{"compound": "SiSe", "space_group": "Pnma", "method": "DFT-HSE06", "calculated minimum vertical gap between the valence and conduction bands [eV]": 1.19}
{"compound": "SnZnMg", "space_group": "F-43m", "method": "DFT-r2SCAN", "mass density [g/cm3]": 5.34, "energy relative to competing phases [meV per atom]": 23, "atomization energy per atom [eV per atom]": 2.27, "electronic density of states at the Fermi level N(E_F) [per eV per atom]": 0.19}
{"compound": "GaFe6DyGe5", "space_group": "P-6m2", "method": "DFT-r2SCAN", "enthalpy of formation [eV per atom]": -0.23}
{"compound": "Sr2IrN2", "space_group": "I4/mmm", "method": "DFT-r2SCAN", "maximum on-site magnetic moment [μ_B]": 0.21, "saturation magnetic polarisation J_s [T]": 0.00, "spin polarization ratio at the Fermi energy (absolute value) [%]": 0.00, "energy of the lowest non-ferromagnetic order relative to the ferromagnetic state [meV per magnetic atom]": -5}
{"compound": "σ-phase W", "system": "spin polarization neglected", "method": "DFT-r2SCAN", "G [GPa]": 117, "modulus of elasticity [GPa]": 313, "measured": "W (Im-3m): shear modulus = 161 GPa (polycrystal, 293 K), Young's modulus = 415 GPa (293 K)"}
{"compound": "V2ScO6", "space_group": "Pnc2", "method": "r2SCAN+U", "enthalpy of formation [eV per atom]": -2.83}
{"compound": "LaBi3Ni4O12", "space_group": "P1", "method": "r2SCAN+U", "magnetic moment per atom [Bohr magnetons per atom]": 0.00}
{"compound": "Ti2CaSrO6(101) slab", "space_group": "Cmcm", "method": "DFT-r2SCAN", "surface energy γ [J/m^2]": 1.09}
{"compound": "ZrHf2O", "space_group": "Cc", "method": "DFT-r2SCAN", "bulk modulus K [GPa]": 152}
{"compound": "BaGaSi5O2N7", "space_group": "P1", "method": "DFT-HSE06", "calculated band-gap energy [eV]": 5.10}
{"compound": "PKU-5 (Al4B6O15)", "method": "evGW0", "calculated band-gap energy [eV]": 9.70}
{"compound": "chalcopyrite SnCdP2", "method": "DFT-HSE06", "calculated minimum vertical gap between the valence and conduction bands [eV]": 1.14, "calculated band gap in the presence of spin-orbit coupling [eV]": 1.13, "measured": "band gap = 1.16 eV (chalcopyrite), band gap = 1.17 eV"}
{"compound": "VLiRb2S4", "space_group": "Fddd", "method": "r2SCAN+rVV10", "G [GPa]": 10, "modulus of elasticity [GPa]": 25}
{"compound": "Ho4InS2", "space_group": "Cmcm", "system": "(012) surface", "method": "r2SCAN+rVV10", "surface energy γ [J/m^2]": 1.26}
{"compound": "Ca5Sb3", "space_group": "P63/mcm", "method": "r2SCAN+rVV10", "mass density [g/cm3]": 3.85, "energy relative to competing phases [meV per atom]": 9, "atomization energy per atom [eV per atom]": 3.62, "electronic density of states at the Fermi level N(E_F) [per eV per atom]": 0.09}
{"compound": "NdSb3Te6", "space_group": "P21/m", "method": "r2SCAN+rVV10", "remark": "4f moments left out", "magnetic moment per atom [Bohr magnetons per atom]": 0.00}
{"compound": "Mn5Ge3(0001) slab", "space_group": "P63/mcm", "method": "DFT-r2SCAN", "surface energy γ [J/m^2]": 1.11}
{"compound": "anti-ReO3-type Na3N", "method": "DFT-r2SCAN", "magnetic moment per atom [Bohr magnetons per atom]": 0.00}
{"compound": "Bi4Au3Pr3", "space_group": "I-43d", "method": "DFT-r2SCAN", "remark": "4f moments left out", "magnetic moment per atom [Bohr magnetons per atom]": 0.00}
{"compound": "MnCu2SiTe4", "space_group": "I-42m", "method": "DFT-r2SCAN", "magnetic moment per atom [Bohr magnetons per atom]": 0.00}
{"compound": "wurtz-stannite CdAg2SiS4", "method": "r2SCAN+rVV10", "enthalpy of formation [eV per atom]": -0.56}
{"compound": "Ni9SiSb2", "space_group": "P4/mmm", "method": "derived from the RPA on the volume (on r2SCAN's orbitals)", "theoretical density from the RPA equilibrium volume [g/cm3]": 9.06}
{"compound": "ordered RhIn0.75Al0.25", "space_group": "P4/mmm", "method": "DFT-r2SCAN", "G [GPa]": 77, "modulus of elasticity [GPa]": 202}
{"compound": "Pb4Ti2Sb2O13", "space_group": "P1", "method": "DFT-HSE06", "calculated band-gap energy [eV]": 2.36}
{"compound": "CePd2Al2", "space_group": "P4/nmm", "system": "(111) surface", "method": "DFT-r2SCAN", "work function [eV]": 3.73}
{"compound": "Li4P2O7", "space_group": "P-1", "method": "evGW0", "calculated band-gap energy [eV]": 10.00}
{"compound": "Hg8Ba", "space_group": "I4/mmm", "method": "DFT-r2SCAN", "bulk modulus K [GPa]": 28}
{"compound": "Al2Sr3As4", "space_group": "C2/c", "method": "DFT-HSE06", "calculated minimum vertical gap between the valence and conduction bands [eV]": 1.78, "calculated band gap in the presence of spin-orbit coupling [eV]": 1.75}
{"compound": "elpasolite GaKRb2F6", "method": "G0W0 from r2SCAN (with r2SCAN's spin-orbit coupling added)", "calculated minimum direct band gap (G0W0+SOC) [eV]": 10.88, "calculated G₀W₀+SOC gap difference E_g(direct) − E_g(fundamental) [eV]": 0.00}
{"compound": "Mo3Ti3B4(001) slab", "space_group": "Amm2", "method": "DFT-r2SCAN", "surface energy γ [J/m^2]": 3.37}
{"compound": "Rh13Ni3", "space_group": "Amm2", "method": "DFT-r2SCAN", "G [GPa]": 97, "modulus of elasticity [GPa]": 257}
{"compound": "InCd3Y4", "space_group": "R-3m", "method": "DFT-r2SCAN", "average volume per atom [Å3/atom]": 26.2}